{"formula": "MgHfBi", "sg": "P4/nmm, #129", "xc": "SG4", "bulk modulus K [GPa]": 71}
{"formula": "1T-VSe2", "case": "at 0.5 GPa", "xc": "DFT (LDA)", "remark": "doubtful", "bulk modulus K [GPa]": 57, "experimental value": "VSe2 (1T trigonal, P-3m1): bulk modulus = 46.5 GPa (300 K, high-pressure powder x-ray diffraction)"}
{"formula": "ordered Cd0.4Hg0.6Te", "sg": "I-4m2, #119", "xc": "PET-OMat-S+D3(BJ) (machine-learned potential)", "bulk modulus K [GPa]": 39}
{"formula": "IrSi2", "sg": "Fm-3m, #225", "xc": "DFT (PBEsol)", "bulk modulus K [GPa]": 196}
{"formula": "Ba3ZnO4", "sg": "R-3c", "xc": "MACE-MPA-0 (machine-learned potential)", "bulk modulus K [GPa]": 68}
{"formula": "Tl2BiSbO8", "sg": "Immm, #71", "xc": "DFT (PBEsol)", "remark": "doubtful: the cell is unstable against strain in DFT", "bulk modulus K [GPa]": 128}
{"formula": "Nb4W2RhCu", "sg": "R-3m", "xc": "DFT (r2SCAN)", "bulk modulus K [GPa]": 220}
{"formula": "Lu3CuSnSe7", "sg": "P63, #173", "xc": "MACE-MPA-0 (machine-learned potential)", "remark": "doubtful", "bulk modulus K [GPa]": 52}
{"formula": "ScSeF", "sg": "P63mc, #186", "xc": "PET-MAD-S 1.6 (machine-learned potential)", "bulk modulus K [GPa]": 80}
{"formula": "ZrSn2S4Se2", "sg": "C2/m, #12", "xc": "PET-MAD-S 1.6+D3(BJ) (machine-learned potential)", "bulk modulus K [GPa]": 36}
{"formula": "ZnWN2", "sg": "P63mc, #186", "xc": "MACE-MPA-0 (machine-learned potential)", "bulk modulus K [GPa]": 239}
{"formula": "ordered Na0.8Cs0.2H", "sg": "R-3m, #166", "xc": "PET-MAD-S 1.6 (machine-learned potential)", "bulk modulus K [GPa]": 17}
{"formula": "ordered Sn1.25Ge0.75Pb", "sg": "P3m1, #156", "xc": "MACE-MPA-0 (machine-learned potential)", "bulk modulus K [GPa]": 36}
{"formula": "LuFeNO", "sg": "P4/mmm, #123", "xc": "hybrid DFT (HSE06)", "bulk modulus K [GPa]": 173}
{"formula": "AsS2", "sg": "P-3m1", "xc": "DFT (LDA)", "bulk modulus K [GPa]": 48}
{"formula": "TaMoPt8", "sg": "Cmmm, #65", "xc": "EAM (force field)", "bulk modulus K [GPa]": 222}